formula	symmetry	experiment	method	remark	atomic volume [Å^3/atom]
AgAlSe₂	P4̄m2	AgAlSe2 (I-42d): volume = 23.83 Å³/atom (diffraction)	r2SCAN meta-GGA	-	24.5
Nb4Co2Ag	Cmmm	-	DFT-LDA	-	14.9
MgYLuNi₉	R3m	-	DFT (PBEsol)	-	13.2
ordered NaLuSe₀.₂₅S₁.₇₅	R3m	-	HSE06 hybrid DFT	-	22.3
RuPt	P4/mmm	-	vdW-DF3-opt1	-	14.3
PdTl2F6	P-3m1	-	r2SCAN+SOC	-	15.9
Y3CuAl3Si2	P-62m	-	DFT (PBEsol)	-	18.7
CsGdTe4	P4/nbm	-	DFT (PBEsol)	-	36.1
Hf₃V₂W₄	Immm	-	r2SCAN meta-GGA	-	17.1
HfCuZn₄	Cmmm	-	DFT (PBEsol)	-	14.6
Pt₆Zn₂PbSb₃	Pm	-	r2SCAN meta-GGA	-	19.5
PdTl₆	P4/mmm	-	DFT (PBEsol)	-	26.6
Nb₆CP₂	C2/m	-	DFT (PBEsol)	-	14.8
SnCd3TeSe3	Fmm2	-	r2SCAN meta-GGA	-	25.3
NbO₂	Pnma	NbO2 (I41/a): volume = 11.69 Å³/atom (diffraction)	DFT (PBEsol)	-	12.6
Li3PS3O	Cm	-	MACE-MPA-0 (machine-learned potential)	-	17.5
YClBr₂	C2/m	-	r2SCAN+D3(BJ)	-	33.8
Hf₃Zr₄Sc₅Co₂Bi₄	Amm2	-	DFT (PBEsol)	-	21.2
HfZrMoIr	F4̄3m	-	DFT-LDA	-	16.9
Ta₂Nb₆Co	Immm	-	DFT (PBEsol)	-	16.7
InSb₅Te₉	P31m	-	r2SCAN+D3(BJ)	-	32.9
Zr₈Ir₃Rh₃Co₂	Cm	-	r2SCAN+rVV10	-	17.6
GaSb	Cmc2₁	-	PET-OMat-S (machine-learned potential)	-	30.0
PbSO	P213	-	r2SCAN meta-GGA	-	18.0
MgAgAs-type ErPtSb	-	-	DFT (PBEsol)	-	23.1
CoCu₂Al₄	R3̄m	-	EAM (force field)	doubtful: it relaxed to a cell whose proportions differ from the given one's by over 8%	14.5
KAuCl₄	P2₁/c	volume = 27.61 Å³/atom (diffraction)	DFT (PBEsol)	-	28.0
CuSiF6	P-1	-	SevenNet-l3i5 (machine-learned potential)	-	11.4
TaMo₂	P4/mmm	-	DFT (PBEsol)	-	16.0
Sr₃Ca₄	I4/mmm	-	PET-MAD-S 1.6 (machine-learned potential)	doubtful: it relaxed to a cell whose proportions differ from the given one's by over 8%	48.2
ScGe	P2₁/m	-	DFT (PBEsol)	-	18.6
MoFeRhNi	I4̄m2	-	PET-OMat-S (machine-learned potential)	-	13.0